DFT results

LiCd2AlS4 [Pm] / HSEsol / net spin moment: 0.00 μB/atom
SrAl2S4 [I-4] / r2SCAN+rVV10 / net spin moment: 0.00 μB/atom
VMnSb [P-62m] / r2SCAN / net spin moment: 0.32 μB/atom
X1-Ho2SiO5 / HSE06 (remark: 4f moments left out) / net spin moment: 0.00 μB/atom
LuCoGa [P-62m] / r2SCAN / net spin moment: 0.00 μB/atom
monoclinic BiCrO3 / r2SCAN+U / net spin moment: 0.00 μB/atom [experimental value: saturation moment per atom = 0.01 μB (in a saturating field, approximate weak net moment of antiferromagnet, below 120 K)]
K3VO4 [P-1] / r2SCAN / net spin moment: 0.00 μB/atom
KInP2 [P-42_1m] / r2SCAN+rVV10 / net spin moment: 0.00 μB/atom
SOCl2·H2O [P21] / r2SCAN / net spin moment: 0.00 μB/atom
KBF4 [I-42m] / PBE / net spin moment: 0.00 μB/atom
HgRu2O6 [P-31m] / r2SCAN / net spin moment: 0.00 μB/atom
Ruddlesden-Popper K3Zn2F7 / PBE / net spin moment: 0.00 μB/atom
Be2Mo3N4 [P-3m1] / PBE / net spin moment: 0.00 μB/atom
BaY2Mo2O3N4 [I4/mmm] / r2SCAN+rVV10 / net spin moment: 0.00 μB/atom
Cs2AgSbI6 [P-3m1] / r2SCAN+rVV10 / net spin moment: 0.00 μB/atom
stannite Cu2MnSnS4 [I-42m] / r2SCAN / net spin moment: 0.00 μB/atom [experimental value: saturation moment per atom = 0.5875 μB (in a saturating field, 1.4 K, vibrating-sample magnetometry)]
CeNi2Al3 [P6/mmm] / PBE / net spin moment: 0.00 μB/atom
Pb2HgWO6 [P-1] / r2SCAN / net spin moment: 0.00 μB/atom
MnFe7C [I-4m2] / r2SCAN / net spin moment: 2.29 μB/atom
Na2Cu4S3 [C2/m] / HSE06 / net spin moment: 0.00 μB/atom
PbLa2CuO6 [P2_1/c] / r2SCAN / net spin moment: 0.10 μB/atom
Lu3Ir8B6 [Fmmm] / r2SCAN / net spin moment: 0.00 μB/atom
Fr3NiO2(O2)2 [P-1] / r2SCAN+U / net spin moment: 0.30 μB/atom
RbScO2 [P-3m1] / HSE06 / net spin moment: 0.00 μB/atom
beta-BaZn2P2 / HSEsol / net spin moment: 0.00 μB/atom
Ta3W2Si3B [P63/mcm] / r2SCAN / net spin moment: 0.00 μB/atom
CaFeF5 [C2/c] / PBE / net spin moment: 0.00 μB/atom
Y2SeS2 [Immm] / r2SCAN / net spin moment: 0.00 μB/atom
SrAu2GeSe4 [I222] / r2SCAN+rVV10 / net spin moment: 0.00 μB/atom
K2CoVF6 [I4/mmm] / r2SCAN+rVV10 / net spin moment: 0.00 μB/atom
rock-salt AgF / PBE / net spin moment: 0.00 μB/atom
BaTiFeAs2 [I-4m2] / r2SCAN / net spin moment: 0.40 μB/atom